| compound | space group | case | functional | result | experiment |
|---|---|---|---|---|---|
| NaAuS2 | C2/m | - | r2SCAN meta-GGA | static relative permittivity 9.9 | - |
| LiBa2CuH6 | P4/mmm | - | a calculation of effective masses (r2SCAN on HSE06's structure, without spin-orbit coupling) | hole effective mass in the lightest direction 0.27 m_e; mh* along the heaviest direction 0.91 m_e; separation ΔE between the top valence band and the next lower band at the hole band edge 0.81 eV; smallest vertical gap to the next band up among states near the conduction band edge 0.03 eV; closest approach in energy of the top valence band to the next lower band around the VBM 0.71 eV; larger of mean me* and mean mh* at the r²SCAN level 0.55 m_e | - |
| Ti₃PdO (titanium palladium oxide) | Pm3̄m | - | r2SCAN meta-GGA | ρ 6.49 g cm⁻³; ΔE vs. competing phases 39 meV atom⁻¹; cohesion energy 5.59 eV per atom; total DOS at the Fermi energy 0.75 per eV per atom | - |
| SrCd₂P₂ (strontium cadmium phosphide) | P3̄m1 | - | r2SCAN meta-GGA | mh* along the heaviest direction 0.71 m_e; separation ΔE between the top valence band and the next lower band at the hole band edge 0.00 eV; smallest vertical gap to the next band up among states near the conduction band edge 0.06 eV; closest approach in energy of the top valence band to the next lower band around the VBM 0.00 eV; magnitude of the exchange splitting of the conduction band edge 0.00 eV; magnitude of the exchange splitting of the valence band edge 0.00 eV | - |
| BiSBr | Pnma | - | HSE06+D3 | formation enthalpy -0.62 eV per atom | formation enthalpy = -168.2 kJ/mol (powder, 298 K, decomposition pressure measurements) |
| KBSe₂ | Fddd | compare: mixture | LDA against the same mixture | LDA decomposition energy (compound minus competing-phase mixture) 40 meV atom⁻¹ | - |
| TiNiB (titanium nickel boride) | Cmcm | - | r2SCAN meta-GGA | ρ 6.25 g cm⁻³; ΔE vs. competing phases 68 meV atom⁻¹; cohesion energy 5.89 eV per atom; total DOS at the Fermi energy 0.57 per eV per atom | - |
| CaZn₂N₂ (calcium zinc nitride) | P3̄m1 | - | r2SCAN meta-GGA | mh* along the heaviest direction 1.55 m_e; separation ΔE between the top valence band and the next lower band at the hole band edge 0.00 eV; smallest vertical gap to the next band up among states near the conduction band edge 2.47 eV; closest approach in energy of the top valence band to the next lower band around the VBM 0.00 eV; averaged effective mass of the heavier carrier type (electron or hole) 0.73 m_e | - |
| Au3In | Pmmn | - | r2SCAN meta-GGA | ρ 15.92 g cm⁻³; ΔE vs. competing phases 0 meV atom⁻¹; cohesion energy 3.28 eV per atom; total DOS at the Fermi energy 0.29 per eV per atom | - |
| K₂TlSbS₃ | Cm | - | HSE06 hybrid DFT | calculated energy band gap 2.81 eV | - |
| intermetallic Au₂Zn | I4/mmm | - | r2SCAN meta-GGA | flat-surface solar absorptance 19 %; localised surface plasmon Q factor (−ε1/ε2) for 633 nm light 3.02; optical reflectivity at a wavelength of 633 nm 87 %; visible light transmittance of a film 10 nm thick 43 % | - |
| BaCeAg₂O₄ (barium cerium silver oxide) | C2/m | - | r2SCAN meta-GGA | r2SCAN electronic dielectric constant 4.67 | - |
| intermetallic Sc₂Mo | I4/mmm | - | r2SCAN meta-GGA | volume per atom 20.9 A^3/atom | - |
| LiGe (lithium germanide) | P4/mmm | wavelength: 633, thickness: 10 | PBEsol, for the best-conducting or the mean polarisation | first plasmon energy Ep (best-conducting or mean polarisation) 14.77 eV | - |
| Cs₃Sn₂I₂Br₅ | I4/mmm | - | HSE06 hybrid DFT | calculated Eg (direct) 1.31 eV | - |
| Y3Pt2Ge2Sb | Cmcm | - | r2SCAN meta-GGA | formation enthalpy -1.18 eV per atom | - |